Simulation summary

At the PBEsol level, a carbon dopant on a phosphorus site (C(P)) (site 1 of 3) in ordered AlP0.75Sb0.25 [R3m] (on 1 of 12 sublattice sites) shows a lattice parameter a of 3.907 Å, a cell length c of 39.24 Å, an average distance from the dopant site to its 4 nearest neighbors of 2.031 Å and a change in average atomic volume of -3.592 %.
According to PBEsol, L10 NiFe [P4/mmm] has a lattice parameter a of 2.474 Å, a cell length c of 3.525 Å, a ρ of 8.817 g/cm3, a mean NN distance of 2.474 Å and a min. internuclear distance of 2.474 Å. Experimentally, it has a = 2.533, c = 3.582 Å (tetrataenite, X-ray diffraction). Experimentally, NiFe (tetrataenite, P4/mmm) has a density of 8.28 g/cm³.
According to r2SCAN, Zr2Y2O7 pyrochlore has a lattice parameter a of 10.49 Å.
At the PBE level, AlGaIn2Sb4 [Cm] shows a lattice parameter a of 7.869 Å, a lattice parameter b of 4.548 Å, a cell length c of 15.10 Å, a ρ of 5.077 g/cm3, a mean NN distance of 2.740 Å and an average distance from Sb to its 4 nearest neighbors of 2.786 Å.
At the PBE level, Cd4SSeTe2 [P3m1] shows a lattice parameter a of 4.492 Å and a cell length c of 14.68 Å.
At the PBE level, a tin dopant on a zirconium site (Sn(Zr)) in ordered Hf0.6Zr0.4N [C2/m] (on 1 of 6 sublattice sites) shows a lattice parameter a of 5.598 Å, a lattice parameter b of 3.232 Å, a cell length c of 13.48 Å, an average distance from the dopant site to its 6 nearest neighbors of 2.406 Å and a change in average atomic volume of 1.953 %.
According to PBEsol, a two-dimensional (2D) nanosheet of Sn2ZrHfSe8 has a lattice parameter a of 3.706 Å, a lattice parameter b of 6.671 Å, a mean NN distance of 2.675 Å, a thickness d from the bottommost to the topmost atom of 3.189 Å, an average distance from Hf to its 6 nearest neighbors of 2.665 Å and an average distance from Zr to its 6 nearest neighbors of 2.688 Å.
At the r2SCAN level, O substituting for N (next to 6 Zr) in HfZr3N4 [Pm-3m] (1 in 32) shows a lattice parameter a of 4.570 Å, an average distance from the dopant site to its 6 nearest neighbors of 2.376 Å and a change in average atomic volume of 0.057 %.
At the PBE+D3(BJ) level, Zr2S3Se [P3m1] shows a lattice parameter a of 3.665 Å and a cell length c of 11.75 Å.
According to PBE, AlInAsSb [R3m] has a lattice parameter a of 4.357 Å, a cell length c of 21.57 Å, a ρ of 4.756 g/cm3, a mean NN distance of 2.641 Å and a min. internuclear distance of 2.608 Å.
According to PBE, L12 Fe3Pd [Pm-3m] has a lattice parameter a of 3.735 Å, a ρ of 8.733 g/cm3, a mean NN distance of 2.641 Å and a min. internuclear distance of 2.641 Å. As measured, Fe3Pd (Pm-3m) has a = 3.818 Å (diffraction).
At the PBE+D3(BJ) level, a gallium dopant on a tin site (Ga(Sn)) in SnTiS4 [P3m1] (on 1 of 4 sublattice sites) shows a lattice parameter a of 3.511 Å, a cell length c of 11.13 Å, an average distance from the dopant site to its 6 nearest neighbors of 2.460 Å and a change in average atomic volume of -4.100 %.
At the PBE level, ZrFe2PbO6 [R3] (remark: not the ground state) shows a lattice parameter a of 5.509 Å and a cell length c of 14.57 Å.
According to r2SCAN, NbTa5C3 [P1] has a lattice parameter a of 3.115 Å, a lattice parameter b of 4.946 Å and a cell length c of 8.240 Å.
At the PBEsol level, NiCoSi4 [C2/m] shows a lattice parameter a of 12.51 Å, a lattice parameter b of 3.770 Å, a cell length c of 6.535 Å, a ρ of 5.035 g/cm3, a mean NN distance of 2.293 Å and an interaxial angle β in the conventional cell of 100.1 degrees.
At the PBEsol level, TiSi [Cmmm] shows a lattice parameter a of 3.632 Å, a lattice parameter b of 4.103 Å and a cell length c of 3.788 Å.
According to PBEsol, a nickel dopant on a cobalt site (Ni(Co)) in A15 CoV3 (on 1 of 8 sublattice sites) has a lattice parameter a of 4.590 Å, an average distance from the dopant site to its 12 nearest neighbors of 2.578 Å and a change in average atomic volume of 0.225 %.
According to PBE, NbW4 [R-3m] has a lattice parameter a of 4.531 Å, a cell length c of 13.88 Å, a ρ of 16.72 g/cm3, a mean NN distance of 2.764 Å and a min. internuclear distance of 2.755 Å.
According to PBE, a (001) thin film of ZrC (approximately 12 Å thick) has a lattice parameter a of 3.330 Å, a mean NN distance of 2.306 Å and a thickness d from the bottommost to the topmost atom of 9.397 Å.
According to PBEsol, AgAl6 [C2/m] has a lattice parameter a of 9.199 Å, a lattice parameter b of 4.040 Å and a cell length c of 6.236 Å.
At the PBE level, a boron dopant on a carbon site (B(C)) in 3C-SiC (on 1 of 16 sublattice sites) shows a lattice parameter a of 4.408 Å, an average distance from the dopant site to its 4 nearest neighbors of 1.952 Å and a change in average atomic volume of 1.393 %.
At the PBEsol level, a two-dimensional (2D) nanosheet of BiSb3Se2Te4 shows a lattice parameter a of 4.183 Å, a lattice parameter b of 7.259 Å and a thickness d from the bottommost to the topmost atom of 7.086 Å.
According to rev-vdW-DF2, an indium dopant on a germanium site (In(Ge)) in α-GeS (6.25% In-doped) has a lattice parameter a of 10.54 Å, a lattice parameter b of 3.672 Å, a cell length c of 4.344 Å, an average distance from the dopant site to its 3 nearest neighbors of 2.670 Å and a change in average atomic volume of 0.404 %.
At the r2SCAN level, a zinc dopant on a gallium site (Zn(Ga)) in ordered In0.5Ga0.5P [Pmn2_1] (on 1 of 8 sublattice sites) shows a lattice parameter a of 3.997 Å, a lattice parameter b of 8.043 Å, a cell length c of 5.673 Å, an average distance from the dopant site to its 4 nearest neighbors of 2.375 Å and a change in average atomic volume of -0.268 %.
At the r2SCAN level, a zirconium dopant on a niobium site (Zr(Nb)) in A15 Nb3Ge [Pm-3n] (on 1 of 24 sublattice sites) shows a lattice parameter a of 5.160 Å, an average distance from the dopant site to its 14 nearest neighbors of 3.031 Å and a change in average atomic volume of 0.786 %.
At the PBEsol level, ZnSnSb2 [I-42d] shows a lattice parameter a of 6.277 Å, a cell length c of 12.62 Å, a ρ of 5.713 g/cm3, a mean NN distance of 2.676 Å and a min. internuclear distance of 2.625 Å. Experimentally, ZnSnSb2 (I-42d) has a = 6.28, c = 12.56 Å (chalcopyrite) and a density of 5.752 g/cm³ (chalcopyrite, X-ray).
According to PBEsol, KYS2 [R-3m] has a lattice parameter a of 3.995 Å, a cell length c of 21.76 Å, a ρ of 3.183 g/cm3, a mean NN distance of 2.842 Å and an average distance from S to its 3 nearest neighbors of 2.737 Å. As measured, it has a = 4.022, c = 21.856 Å (NaFeO2 type).
At the PBEsol level, SrCdSbF [P4/nmm] shows a lattice parameter a of 4.421 Å, a cell length c of 9.367 Å, a ρ of 6.182 g/cm3, a mean NN distance of 2.710 Å and a min. internuclear distance of 2.528 Å.
According to PBE, an antimony dopant on a tin site (Sb(Sn)) in SnHfSi2O8 [I-4m2] (on 1 of 4 sublattice sites) has a lattice parameter a of 6.630 Å, a cell length c of 6.060 Å, an average distance from the dopant site to its 8 nearest neighbors of 2.259 Å and a change in average atomic volume of 0.918 %.
According to PBE, a germanium dopant on a silicon site (Ge(Si)) (next to 6 Co and 3 Ti) in CoTiSi [P-62m] (11.1% Ge-doped) has a lattice parameter a of 6.027 Å, a cell length c of 3.736 Å, an average distance from the dopant site to its 9 nearest neighbors of 2.498 Å and a change in average atomic volume of 0.792 %.
At the PBE level, Al2Nb3Hf3C4 [P-3m1] shows a lattice parameter a of 3.214 Å and a cell length c of 19.36 Å.
According to PBEsol, P substituting for As in ZnSiAsBi [R3m] (1 in 7) has a lattice parameter a of 4.149 Å, a cell length c of 20.45 Å, an average distance from the dopant site to its 4 nearest neighbors of 2.316 Å and a change in average atomic volume of -0.825 %.